Calculated properties

OFR2 predicts that orthorhombic AlCu₂ in Immm, orthorhombic has a computed band-gap energy of 0.00 eV.

DFT-HSE06 predicts that monoclinic AgNi₂S₄ in P2/m, monoclinic ((001) plane strained biaxially by -1.6%) has a computed band-gap energy of 0.00 eV.

DFT-HSE06 predicts that rhombohedral Al₄Ga₃InN₈ in R3m, rhombohedral has a computed band-gap energy of 2.43 eV.

DD-RSH-CAM predicts that monoclinic SnGeO₂ in Pc, monoclinic has a computed band-gap energy of 2.75 eV.

Measurements on Hf3Ge2 (P4/mbm) find a band gap of 0 eV (metallic, no gap). HSE03+SOC predicts that tetragonal Hf₃Ge₂ in P4/mbm, tetragonal has a computed band-gap energy of 0.00 eV.

DFT-r2SCAN gives Ba2Ru3O8 in C2/m (-3.6% biaxial strain in the (001) plane) a computed band-gap energy of 0.00 eV.

B1WC predicts that GaInPAs in Pmm2 (at 2 GPa) has a computed band-gap energy of 1.27 eV.

DFT-HSE06 predicts that monoclinic CuHgO in P2₁/m, monoclinic (cell parameters taken from InCuO) has a computed band-gap energy of 0.43 eV.